When tetragonal AlPt₆Sc (space group P4/mmm) is calculated with SOGGA, the density of states within about 0.4 eV of the Fermi level is 0.542 states/eV per atom. When cubic Cr₅V₃ (space group Im3̄m) is calculated with MN12-L, the density of states within about 0.4 eV of the Fermi level is 0.742 states/eV per atom. When the V_Al⁰ defect in rhombohedral Al₂Zr₂Si₂C₅ (space group R3̄m) (vs. pure elements, 33 atoms/cell) is calculated with PBEsol, the formation energy is 4.08 eV. When tetragonal Pt₅V₄Ti (space group P4/mmm) is calculated with r2SCAN+D3(BJ), the theoretical band gap is 0.00 eV. When orthorhombic Ga₄Zn₃Mg₂ (110) (space group Fmmm) (d_slab = 6.6 Å) is calculated with PBEsol (remark: doubtful: the cells may differ in a second way, such as a distortion that only some of them made, so their differences needn't come from the stated change), the work function is 4.16 eV. We ran PBEsol on the (100) surface of BaIr2BAs (space group I4mm) (7.9 Å film) and found that its density of states within about 0.2 eV of the Fermi level is 0.465 states/eV per atom. When tetragonal Pd₆FeY (space group P4/mmm) is calculated with r²SCAN, the density of states within about 0.4 eV of the Fermi level is 0.621 states/eV per atom, the spin polarisation near the Fermi level is -18.34 % and the largest spin moment on one atom is 3.639 μB. When a sheet of triclinic Bi₂BaF₁₂ (space group P1̄) (number of layers: 1) is calculated with rVV10, the formation energy is -2.36 eV/atom. We ran r²SCAN on monoclinic ordered KI₁.₅Br₀.₅ (space group C2/m) and found that its volume is 48.0 Å³/atom. When the Se_P defect in tetragonal ZnMgSi₂P₄ (space group I4̄) (substituted fraction x = 1/16) is calculated with r²SCAN, the theoretical widest gap near the Fermi level is 1.497 eV and the theoretical gap between filled and empty levels is 0.000 eV. We ran MS2 on cubic FeCo₂Si (space group Pm3̄m) and found that its density of states within about 0.4 eV of the Fermi level is 0.480 states/eV per atom, its spin polarisation near the Fermi level is -34.25 % and its largest spin moment on one atom is 3.075 μB. As measured, FeCo2Si (L2_1 full Heusler, Fm-3m) has an ordered moment of 2.6 μB (for Fe, 300 K, XMCD at L2). When triclinic Ag₃Cu₃O₂ (space group P1) is calculated with r²SCAN, the volume is 13.0 Å³/atom.